Computed values

Task: estimate the DFT (PBE) result for strontium cerate (space group #156) ((0001)-plane biaxial strain: +2.4%, cell clamped out of plane).
Answer: mean nearest-neighbor separation 2.333 angstrom and smallest first-neighbour distance of strontium 2.454 angstrom

Task: estimate the EAM (force field) result for Mo6 W1 (space group #69).
Answer: shear modulus (VRH average) 128.9 GPa, VRH Young's modulus 333.9 GPa, Hill-averaged Poisson ratio 0.295, polycrystalline P-wave velocity 6.214 km/s, transverse sound velocity v<sub>t</sub> of the polycrystalline aggregate 3.350 km/s and Θ<sub>D</sub> (elastic) 444.8 K

Task: estimate the DFT (PBEsol) result for Ge1 Si3 (space group #8) (uniaxial strain ∥ [100]: +1%, transverse dimensions constant) (remark: doubtful).
Answer: m<sub>e</sub>* 0.27 m₀

Q: What does DFT (PBEsol) give for Ag1 In2 Sr1 (space group #123) (-1.5% [100] uniaxial strain) (remark: without LO-TO splitting)?
A: The highest phonon wavenumber at q = 0 (without LO–TO splitting) is 138 cm⁻¹.

Task: estimate the r2SCAN meta-GGA result for Al1 B3 P4 (space group #44).
Answer: calculated minimum vertical band gap 1.149 eV

Q: What does PET-MAD-S 1.6+D3(BJ) (machine-learned potential) give for Hg1 S2 Se2 Zn3 (space group #25)?
A: The shear modulus (VRH average) is 23.06 GPa, the VRH Young's modulus is 61.95 GPa, the Hill-averaged Poisson ratio is 0.343, the polycrystalline P-wave velocity is 4.094 km/s, the transverse sound velocity v<sub>t</sub> of the polycrystalline aggregate is 2.001 km/s and the Θ<sub>D</sub> (elastic) is 237.7 K.

Q: What does DFT (PBE) give for B4 Dy1 Ni4 (space group #137)?
A: The ΔH<sub>f</sub> is -0.4 eV/atom.

Q: What does DFT (PBEsol) give for dicalcium silicide (space group #62) (fixed Sr<sub>2</sub>Si cell)?
A: The directionally averaged hole effective mass (harmonic mean) is 0.278 m₀.

Q: What does PET-MAD-S 1.6 (machine-learned potential) give for Al1 In1 O3 (space group #155) ((10-10) biaxial strain, ε = -1%)?
A: The V/N is 10 Å^3/atom.

Task: estimate the PET-OMAD-S (machine-learned potential) result for Hg3 Mg2 S8 Zn3 (space group #156).
Answer: single-crystal elastic constant C44 16.65 GPa, Hill-averaged Poisson ratio 0.360, polycrystalline P-wave velocity 4.123 km/s, transverse sound velocity v<sub>t</sub> of the polycrystalline aggregate 1.928 km/s and Θ<sub>D</sub> (elastic) 229.7 K

Task: estimate the DFT (PBE) result for F6 K2 Mn1 Na1 (space group #139) ((001) biaxial strain, ε = -1.2%).
Answer: V/N 15 Å^3/atom

Task: estimate the DFT (PBE) result for C54 titanium disilicide (space group #70) (+2% [001] uniaxial strain).
Answer: calculated band gap 0.0 eV
Experiment gives unstrained TiSi2 (Fddd) a band gap of 0 eV (a metal, no gap).

Task: estimate the GLLB-SC result for Cd1 Se2 Zn1 (space group #156).
Answer: directionally averaged hole effective mass (harmonic mean) 0.311 m₀

Task: estimate the rev-vdW-DF2 result for SnTi2CGe2 (space group P3m1).
Answer: ΔH<sub>f</sub> 0.2 eV/atom

Task: estimate the DFT (PBEsol) result for C12 Cd1 Na1 (space group #191).
Answer: theoretical density 2.571 g/cc, mean nearest-neighbor separation 1.680 angstrom, unit-cell parameter a 4.289 angstrom and average distance from the Na site to its 12 nearest neighbors 2.680 angstrom

Task: estimate the PBE0 result for wurtzite InN (space group P63mc).
Answer: calculated band gap 1.4 eV
As measured, it has a band gap of 0.7 eV (300 K, direct).

Q: What does SevenNet-l3i5 (machine-learned potential) give for Mo1 N2 Ta1 (space group #164)?
A: The V/N is 11 Å^3/atom.

Task: estimate the r2SCAN+rVV10 result for Nb1 S2 Se2 Sn1 (space group #8) (shear strain of +3.6% between the [010] and [100] directions).
Answer: electronic DOS in a window of about ±0.2 eV centered on the Fermi energy 0.377 states/eV per atom

Task: estimate the r2SCAN+rVV10 result for Ca2 Cr2 O5 (space group #55) ((001) biaxial strain, ε = +2%) (remark: not the ground state).
Answer: largest atomic spin magnetic moment 2.302 μB

Q: What does TPSS give for Au3 Cs1 O2 (space group #164) (remark: doubtful)?
A: The m<sub>e</sub>* is 1.59 m₀.

Q: What does DFT (PBE) give for Hf1 Si8 Ti3 (space group #21) ((001) biaxial strain, ε = +1%)?
A: The calculated band gap is 0.0 eV.

Task: estimate the LAK result for Al3 Bi1 O6 (space group #146).
Answer: directionally averaged hole effective mass (harmonic mean) 1.924 m₀

Q: What does GFN1-xTB (tight binding) give for SnSi3Ge4 (space group Amm2) (-2.4% biaxial strain in the (010) plane)?
A: The elastic strain energy is 10.90 meV/atom and the mean in-plane stress (negative in compression) is -3.008 GPa.

Task: estimate the HSE06@PBE result for C2 Pb1 Si1 (space group #160).
Answer: calculated band gap 1.3 eV